La2Zn6Ge3 (P-62m) was studied in DFT-PBEsol, where its volume equals 19 Å³ per atom. In experiments on La2Zn6Ge3 (P-62m), the volume is 19.41 Å³/atom (diffraction). Within PET-OMat-S (machine-learned potential), PbCdSn2Te4 (Imma) is found to have a volume of 33 Å³ per atom. Within DFT (r2SCAN), BaSb2P (C2/m) is found to have a volume of 33 Å³ per atom. Ti2AlN (P63/mmc) was studied in rMS-RPBEl, where its volume equals 13 Å³ per atom. Within DFT (r2SCAN), V2MoRuCN (C2) is found to have a volume of 11 Å³ per atom. LaZnPS (R-3m) was studied in DFT-PBEsol, where its volume equals 22 Å³ per atom. Within CAM-B3LYP, Sr3IrC3P2N (Pm) is found to have a volume of 22 Å³ per atom. rhombohedral Po was studied in DFT-PBEsol, where its volume equals 36 Å³ per atom. As measured, it has a volume of 36.61 Å³/atom (diffraction). Within hybrid DFT (HSE06), SnPb3 (I-42d) is found to have a volume of 31 Å³ per atom. HfNb2Si2 (P4/mbm) was studied in r²SCAN+SOC, where its volume equals 16 Å³ per atom. Within DFT (r2SCAN), ZrNb2Ti3Ge2Si (Amm2) is found to have a volume of 17 Å³ per atom. Within SevenNet-l3i5 (machine-learned potential), Sr2TaN3 (C2/c) is found to have a volume of 18 Å³ per atom. Experimentally, it has a volume of 17.68 Å³/atom (diffraction). Within rVV10, 4Hb-TaS2 (P63/mmc) is found to have a volume of 20 Å³ per atom. Measurements on TaS2 (Fmm2) find a volume of 35.06 Å³/atom (diffraction). Ba3SrRhAu (Pmm2) was studied in DFT-PBEsol, where its volume equals 36 Å³ per atom. Zr2Ru3NiSi2Ge (Amm2) was studied in DFT-PBEsol, where its volume equals 15 Å³ per atom. Cs4BaSrCd2As4 (I-42m) was studied in DFT (r2SCAN), where its volume equals 37 Å³ per atom.